DFT results

| Compound | Space group | Method | Remark | Result | measured |
|---|---|---|---|---|---|
| tetragonal Y2ScAgN | P4/mmm | r2SCAN | - | elastic tensor component C11 172 GPa; elastic tensor component C12 37.6 GPa; elastic tensor component C13 57.5 GPa; elastic tensor component C33 217 GPa; elastic tensor component C44 56.9 GPa; elastic tensor component C66 58.4 GPa | - |
| gadolinium gallium garnet (GGG) | - | r2SCAN | - | elastic tensor component C11 284 GPa; elastic tensor component C12 118 GPa; elastic tensor component C44 88.9 GPa | C11 = 285 GPa (garnet, single crystal, 298 K), C12 = 116.01 GPa (garnet, single crystal, 293 K), C44 = 90.2 GPa (ultrasonic velocities) |
| Heusler Cu2MnIn | - | r2SCAN | - | elastic tensor component C11 125 GPa; elastic tensor component C12 105 GPa; elastic tensor component C44 81.3 GPa | - |
| wolframite-type iron orthovanadate | - | r2SCAN+U | elastically unstable | elastic tensor component C11 317 GPa; elastic tensor component C12 143 GPa; elastic tensor component C13 157 GPa; elastic tensor component C22 275 GPa; elastic tensor component C23 137 GPa; elastic tensor component C33 366 GPa | - |
| K3SmAs2S8 | C2/c | r2SCAN+rVV10 | - | elastic tensor component C44 8.0 GPa; elastic tensor component C55 14.5 GPa; elastic tensor component C66 9.9 GPa; elastic tensor component C15 3.8 GPa; elastic tensor component C25 2.1 GPa; elastic tensor component C35 10.6 GPa | - |
| rhombohedral V3Mn2Ga2 | R-3m | r2SCAN | - | elastic tensor component C11 254 GPa; elastic tensor component C12 53.6 GPa; elastic tensor component C13 42.1 GPa; elastic tensor component C33 265 GPa; elastic tensor component C44 71.1 GPa; elastic tensor component C14 34.3 GPa | - |
| orthorhombic Ba6PS4 | Cmcm | r2SCAN+rVV10 | - | elastic tensor component C44 14.3 GPa; elastic tensor component C55 19.9 GPa; elastic tensor component C66 31.3 GPa | - |
| triclinic C15H11NO | P-1 | r2SCAN+rVV10 | - | elastic tensor component C45 1.3 GPa; elastic tensor component C46 -0.3 GPa; elastic tensor component C56 -1.1 GPa | - |
| orthorhombic Sc3Co2Ge3 | Cmcm | r2SCAN | - | elastic tensor component C44 75.3 GPa; elastic tensor component C55 67.8 GPa; elastic tensor component C66 78.5 GPa | - |
| tetragonal Ti2CuH2 | I4/mmm | r2SCAN | - | elastic tensor component C11 165 GPa; elastic tensor component C12 142 GPa; elastic tensor component C13 135 GPa; elastic tensor component C33 153 GPa; elastic tensor component C44 65.4 GPa; elastic tensor component C66 59.1 GPa | - |
| tetragonal La2Pt4Si3Sb | P-4m2 | r2SCAN | - | elastic tensor component C11 200 GPa; elastic tensor component C12 90.5 GPa; elastic tensor component C13 126 GPa; elastic tensor component C33 189 GPa; elastic tensor component C44 56.3 GPa; elastic tensor component C66 33.2 GPa | - |
| monoclinic RbGaH2AsO4F3 | C2/c | r2SCAN | - | elastic tensor component C44 11.7 GPa; elastic tensor component C55 24.0 GPa; elastic tensor component C66 11.2 GPa; elastic tensor component C15 -4.5 GPa; elastic tensor component C25 5.4 GPa; elastic tensor component C35 -14.0 GPa | - |